DFT results

crystal	symmetry	system	method	computed energy gap [eV]	expt.
wurtzite AlAs(10-10) surface	P6_3mc	t_film = 10.4 Å	r2SCAN	1.88	bulk AlAs (F-43m): band gap 2.16 eV (approximate)
delafossite CuInO2(10-10) surface	R-3m	t_film = 5.7 Å	PBE+D3	0.00	-
HfSe2	P21/c	(001) surface, 6.5 Å film	PBEsol	1.14	bulk HfSe2 (phase not stated): band gap 1.13 eV (single crystal, 298 K, indirect, E perpendicular to c, optical transmission)
WMoSe4	Pmmn	sheet, 5 layers	HSE06@PBE	1.34	Mo0.5W0.5Se2 (monolayer, P63/mmc): optical gap 1.57 eV (monolayer, 300 K, photoluminescence)